DFT results

Q: What does DD-RSH-CAM give for monoclinic In2AlP2As (space group Cm, No. 8) (external pressure of 1.5 GPa)?
A: The calculated lowest direct bandgap is 1.793 eV.

Q: What does HSE06 give for trigonal Rb2AgIrCl6 (space group P-3m1, No. 164)?
A: The calculated lowest direct bandgap is 3.589 eV.

Q: What does HSE06 give for cubic Ba4Po3S (space group Pm-3m, No. 221)?
A: The calculated lowest direct bandgap is 2.236 eV.

Q: What does AM05 give for rhombohedral Ba2LaTaO6 (space group R-3, No. 148) ((10-10) biaxial strain, ε = -1.2%)?
A: The calculated lowest direct bandgap is 3.745 eV.

Q: What does HISS give for rhombohedral ordered PbSe0.8Te0.2 (space group R-3m, No. 166)?
A: The calculated lowest direct bandgap is 0.950 eV.

Task: estimate the M06-SX result for hexagonal palladium dioxide (space group P6_3mc, No. 186) ((0001) biaxial strain, ε = +1.5%).
Answer: calculated lowest direct bandgap 3.334 eV

Q: What does r2SCAN give for B-type scandia (uniaxial strain ε = +0.75% along [001])?
A: The calculated lowest direct bandgap is 4.287 eV.
When unstrained Sc2O3 (Ia-3) is measured, the band gap is 5.7 eV.

Q: What does PBEsol give for ZnAl2SiO6 (space group R3)?
A: The calculated lowest direct bandgap is 4.689 eV.

Task: estimate the HISS result for BaPb2I6 (space group R-3m).
Answer: calculated lowest direct bandgap 3.264 eV

Task: estimate the DD-r2SCANH result for rutile-type calcium bromide (space group P4_2/mnm, No. 136).
Answer: calculated lowest direct bandgap 7.206 eV

Q: What does DD-RSH-CAM give for Ca3SSe2 (space group P-3m1) (at 1 GPa)?
A: The calculated lowest direct bandgap is 4.509 eV.

Task: estimate the HSE06 result for orthorhombic Cu2SiS3 (space group Cmc2_1, No. 36).
Answer: calculated lowest direct bandgap 2.616 eV
When Cu2SiS3 (Cc) is measured, the band gap is 2.56 eV (powder).

Task: estimate the HSE06 result for monoclinic Mg2CdZnSe4 (space group Cm, No. 8).
Answer: calculated lowest direct bandgap 2.591 eV, directionally averaged hole effective mass (harmonic mean) 0.444 mₑ, isotropic shear modulus μ (Hill approximation) 18.63 GPa, VRH Young's modulus 49.88 GPa, Hill-averaged Poisson ratio 0.339 and polycrystalline longitudinal elastic wave velocity v_l 4.218 km s⁻¹

Task: estimate the r2SCAN result for GaGe2Sb (space group I-42d) (at 1.5 GPa) (remark: doubtful: the gap is so narrow that the bands may be crossed or inverted).
Answer: calculated lowest direct bandgap 0.144 eV

Task: estimate the r2SCAN result for monoclinic In3GaTeS3 (space group Pm, No. 6).
Answer: calculated lowest direct bandgap 1.625 eV

Q: What does PBEsol0 give for rhombohedral RbRhTe2 (space group R-3m, No. 166) (lattice parameters set to KRhTe2 values)?
A: The calculated lowest direct bandgap is 1.906 eV.

Task: estimate the HSE06 result for cubic Ba2TiSnO6 (space group Fm-3m, No. 225) (external pressure of 6 GPa).
Answer: calculated lowest direct bandgap 4.944 eV

Q: What does vdW-DF3-opt2 give for trigonal Pb2SnSTe2 (space group P3m1, No. 156) ((0001) biaxial strain, ε = +1.6%)?
A: The calculated lowest direct bandgap is 0.365 eV.

Q: What does RS-DDH give for rhombohedral potassium hexafluorobromate (space group R-3, No. 148) (lattice parameters set to KClF6 values)?
A: The calculated lowest direct bandgap is 6.971 eV.

Q: What does HSE06 give for orthorhombic CsAuCdSe2 (space group Cmme, No. 67) ((001) biaxial strain, ε = +1.5%)?
A: The calculated lowest direct bandgap is 3.143 eV.

Task: estimate the r2SCAN result for rhombohedral Ca2LaTaSe6 (space group R-3, No. 148).
Answer: calculated lowest direct bandgap 1.034 eV

Task: estimate the HISS result for orthorhombic GeCu2O4 (space group Fddd, No. 70).
Answer: calculated lowest direct bandgap 5.016 eV and max. atomic spin moment m_s 0.793 μ_B
As measured, GeCu2O4 (I41/amd) has an ordered moment of 0.89 μB (for Cu, 2 K, neutron powder diffraction).

Q: What does TASK give for monoclinic Lu2C3N6 (space group C2/m, No. 12)?
A: The calculated lowest direct bandgap is 4.023 eV.

Task: estimate the evGW0@PBEsol result for Y6TeO12 (space group R-3).
Answer: calculated lowest direct bandgap 5.485 eV